Computed values

GGA-PBEsol predicts that SnPbSSe (#123) has a mean atomic volume of 26.0 Å³/atom.

RPBE predicts that La2Mn2N3Cl3 (P-6m2) (remark: doubtful: it includes the strain energy of another functional's geometry) has a heat of formation of -0.95 eV/atom.

PET-OMAD-S (machine-learned potential) gives In4PAs3 (Pm) a heat of formation of -0.19 eV/atom.

PBE+U gives Pd5Eu2Ge4 (#64) a length of lattice vector a of 10.43 angstrom, a b-axis length of 14.47 angstrom and a c-axis lattice parameter of 5.914 angstrom.

PET-OMAD-S (machine-learned potential) gives PbIn3 (#65) (remark: doubtful) a mean atomic volume of 26.8 Å³/atom.

PET-MAD-S 1.6 (machine-learned potential) predicts that ordered Rb0.5Li0.5F (#15) (-1% strain applied along the [100] axis) has a strain energy of 0.292 meV per atom and a uniaxial tensile stress (negative in compression) of -0.606 GPa.

MACE-MPA-0 (machine-learned potential) predicts that ordered In0.25Al0.75As (#6) has a mean atomic volume of 24.8 Å³/atom.

SevenNet-0 (machine-learned potential) predicts that Al6P4AsSb (#8) has a heat of formation of -0.52 eV/atom.

EAM (force field) predicts that silver (+3% axial strain along [110] at fixed cross-section) has a strain energy of 7.156 meV per atom and a uniaxial tensile stress (negative in compression) of 4.220 GPa.

GGA-PBEsol predicts that MoSiC2 (#156) (ε_biax = +2% in the (10-10) plane) (remark: doubtful: the average over energy may be far from the value at the Fermi level itself, and can even change the other way) has a density of states N(E) averaged over approximately EF ± 0.2 eV of 0.303 states/eV per atom.

HSE06@PBE gives WSSe (#6) (ε_biax = -2.4% in the (001) plane) a theoretical lowest direct bandgap of 1.504 eV. In the lab, WSSe (alloy, P63/mmc) shows an optical gap of 1.77 eV (1 layer, micro-photoluminescence peak).

rSCAN predicts that MgCdSSe (#156) ((11-20) plane strained biaxially by +1.5%, remaining dimensions unchanged) has a hole effective mass (harmonic mean over directions) of 0.482 m0.

optB88-vdW gives ReVHf (#74) a density of states N(E) averaged over approximately EF ± 0.2 eV of 0.528 states/eV per atom.

GGA-PBEsol predicts that CuAu-ordered In0.5Ga0.5Sb (#115) (-2% strain applied along the [110] axis) has a mean atomic volume of 31.4 Å³/atom.

r²SCAN gives BiAs3Se2Te4 (#44) a density of states N(E) averaged over approximately EF ± 0.2 eV of 0.530 states/eV per atom.

GGA-PBEsol predicts that Ag4PdNiSn2 (Pm) (+2% biaxial strain in the (001) plane) has a length of lattice vector a of 4.954 angstrom, a b-axis length of 4.706 angstrom, a c-axis lattice parameter of 5.797 angstrom, a theoretical density of 10.25 g/cc, a mean nearest-neighbour distance of 2.805 angstrom and a d_min(Sn–first shell) of 2.767 angstrom.

r²SCAN gives Cu2CN2 (I4/mmm) (remark: without LO-TO splitting) a highest-frequency Γ mode without LO–TO splitting of 1999 cm-1.

GGA-PBE predicts that CoMnLi2As2 (#115) (-1.6% strain applied along the [100] axis) (remark: doubtful) has a net spin moment of 0.31 μB/atom.

PW91 predicts that TiHfY2O7 (#8) (remark: doubtful: it includes the strain energy of another functional's geometry) has a heat of formation of -3.54 eV/atom.

GGA-PBEsol predicts that ordered Ge0.25Si0.75 (#6) has a theoretical band gap of 0.40 eV.

GGA-PBE gives Nb2CSi (#166) (at 15 GPa) a density of states N(E) averaged over approximately EF ± 0.2 eV of 0.639 states/eV per atom and a ⟨vF⟩ of 4.734 10⁵ m/s.

DFT-LDA gives HfSSe (#156) ((0001) plane strained biaxially by +1%, remaining dimensions unchanged) a strain energy of 2.360 meV per atom and an average in-plane stress (σxx + σyy)/2 (tensile > 0) of 1.693 GPa.

revPBE gives NbSF2 (P4/mmm) (-4.5% biaxial strain in the (001) plane, other dimensions held) a density of states N(E) averaged over approximately EF ± 0.2 eV of 0.410 states/eV per atom, a ⟨vF⟩ of 5.478 10⁵ m/s, a strain energy of 75.73 meV per atom and an average in-plane stress (σxx + σyy)/2 (tensile > 0) of -15.40 GPa.

PBE+D3(BJ) gives InGa3S4 (P3m1) (on the lattice of InGa3Se4) a theoretical lowest direct bandgap of 0.653 eV.